Calculated properties

AuGaTe2 (#1), (001) plane strained biaxially by +1%; rVV10; volume 30.8 Å^3/atom
KAlSiO4 (#82), biaxially strained by +3.6% in the (110) plane, cell otherwise fixed; PBEsol (remark: without LO-TO splitting); highest optical phonon frequency at Γ 991 1/cm
Pt7Sn (Fm-3m); HSE06; calculated electronic band gap 0.00 eV
CaCd2Sb2 (#164); PET-OMAD-S (machine-learned potential); volume 27.8 Å^3/atom; vs measured: volume 28.44 Å³/atom (diffraction)
LiZn2GaPb (#119); PET-MAD-S 1.6 (machine-learned potential) (remark: without LO-TO splitting); highest optical phonon frequency at Γ 245 1/cm
L12 Pt3Ag (Pm-3m), +2% uniaxial strain along [110]; r2SCAN; lowest Γ-point phonon frequency excluding acoustic modes (imaginary reported as negative) 111.5 1/cm
CrMo2Os6Si3 (#71); PBEsol; volume 13.5 Å^3/atom
RhP (#62), using the CoP cell parameters; WC; near-Fermi-level density of states (DOS, window half-width ≈ 0.2 eV) 0.299 states/eV per atom
ZrPt2Ge3 (#6); PBEsol; lowest Γ-point phonon frequency excluding acoustic modes (imaginary reported as negative) 58.27 1/cm
Sr2ZnNi3Si4N2 (#21); r2SCAN; theoretical density 5.144 g cm⁻³; average nearest-neighbor distance ⟨dNN⟩ 2.091 Å; lattice parameter a 5.503 Å; cell parameter along the b axis 11.93 Å; unit cell dimension c 5.480 Å; mean separation ⟨d⟩ between nickel and its 4 closest neighbors 2.284 Å
NaTiSe2 (I-4m2); PBEsol+DMFT; largest local d moment surviving at long times in the paramagnet 0.553 Bohr magnetons; largest instantaneous d-electron local moment 1.593 Bohr magnetons; mass enhancement factor 1.530
Ca2LaTaO6 (#12); LDA; calculated minimum direct band gap 3.550 eV
calcite-type ZnCO3, (11-20) plane strained biaxially by -2%; PBE0; calculated minimum direct band gap 7.603 eV
Al2PSb (#26), +1.2% uniaxial deformation along [001]; r2SCAN (remark: doubtful); εs 10.9
TeSe3O12 (#3), +1.5% shear, axes [001] and [010]; r2SCAN; average nearest-neighbor distance ⟨dNN⟩ 1.804 Å; minimum first-shell distance around Se 1.766 Å; largest Se–ligand distance in the first coordination shell 1.882 Å
InGa2AlAs4 (#38); PET-OMat-S (machine-learned potential) (remark: without LO-TO splitting); highest optical phonon frequency at Γ 333 1/cm
SrMg3SnN4 (#8), (001) plane strained biaxially by +1.5%; SevenNet-0 (machine-learned potential); energy relative to the unstrained structure 2.972 meV per atom; avg. in-plane stress (+ = tension) 2.090 GPa
Ti2InC MAX phase, -0.75% uniaxial deformation along [0001]; r2SCAN+SOC; near-Fermi-level density of states (DOS, window half-width ≈ 0.2 eV) 0.292 states/eV per atom; energy relative to the unstrained structure 0.675 meV per atom; uniaxial stress (+ tensile, − compressive) -1.910 GPa
Ag2Ga2SSe3 (#5); HISS; maximum zone-centre vibrational frequency of the computational cell 357.7 1/cm
LaCuZnAl2 (I-4m2); HSE06; E_f -0.43 eV per atom
Pt2Pd3Cu (#123); SevenNet-0 (machine-learned potential); volume 14.9 Å^3/atom
Mg2ZnHg3Se3Te3 (#8); PBEsol; Voigt–Reuss–Hill shear modulus 14.35 GPa; E_VRH 38.80 GPa; νH 0.352; vL (polycrystal) 3.178 km s⁻¹; transverse wave speed cT in a polycrystalline solid 1.517 km s⁻¹; Debye temperature from elastic constants 164.1 K
BiSb3Te6 (#6); r2SCAN+D3(BJ); compression modulus 29 GPa; vs measured: BiSb3Te6 (alloy, R-3m): bulk modulus 39 GPa (ultrasonic pulse-echo)
V3Mo3Ge2Si (P-62m); SevenNet-0 (machine-learned potential); E_f -0.34 eV per atom